[DFT (PBEsol)] BaSrGaGe (Amm2, no. 38): polycrystalline Poisson's ratio ν (Hill average) = 0.233, longitudinal sound velocity vl (polycrystalline) = 3.436 km/s, polycrystalline transverse sound velocity = 2.027 km/s, θD^el = 212.4 K
[DFT (PBEsol)] NaHf2N3 (P-3m1, no. 164), +0.5% biaxial strain in the (0001) plane: energy relative to the unstrained structure = 0.808 meV per atom, average in-plane stress (σxx + σyy)/2 (tensile > 0) = 2.364 GPa
[DFT (r2SCAN)] W3Mo2Ru (P4/mmm, no. 123): ρ = 15.09 g cm⁻³, mean nearest-neighbour (NN) spacing = 2.704 Å, length of lattice vector a = 3.142 Å, c-axis lattice parameter = 9.412 Å, average distance from the W site to its 8 nearest neighbors = 2.720 Å
[DFT (PBEsol)] Mn2FeB2 (Cmmm, no. 65): net magnetization = 1.01 μ_B/atom
[hybrid DFT (HSE06)] ordered Sc0.25Al0.75N (P3m1, no. 156), -0.5% biaxial strain in the (0001) plane: computed direct gap Eg,dir = 4.204 eV
[hybrid DFT (HSE06)] ordered LiCl0.75Br0.25 (Pm-3m, no. 221): mean atomic volume = 17.7 Å3/atom
[DFT (PBEsol)] MgCrF6 (R-3, no. 148) (remark: doubtful): mean atomic volume = 12.7 Å3/atom [expt.: volume = 12.29 Å³/atom (diffraction)]
[PBEsol+SOC] CaLaYZn (I4/mmm, no. 139): DOS within ~0.2 eV of EF = 1.217 states/eV per atom
[PET-MAD-S 1.6 (machine-learned potential)] Cu6SnWSe7S (R3m, no. 160): heat of formation = -0.38 eV/atom
[HISS] WIr3 (Pm-3m, no. 221): computed electronic band gap = 0.00 eV
[TASK] CsKS (R-3m, no. 166): computed electronic band gap = 4.79 eV
[HSE06+D3] CSe2 (Cmce, no. 64), at 3 GPa: mean atomic volume = 24.0 Å3/atom
[DFT (r2SCAN)] CoSi2Al6 (P-62m, no. 189): mean atomic volume = 15.1 Å3/atom
[PET-MAD-S 1.6 (machine-learned potential)] GaAl4BP6 (Cm): lowest optical phonon frequency at Γ (imaginary shown as negative) = 92.33 cm^-1
[hybrid DFT (HSE06)] Ca2SnF8 (C2/m), +1.5% shear strain between [010] and [001]: computed electronic band gap = 7.08 eV
[DFT (r2SCAN)] HfTi4ZrN6 (P4/mmm, no. 123): mean atomic volume = 10.4 Å3/atom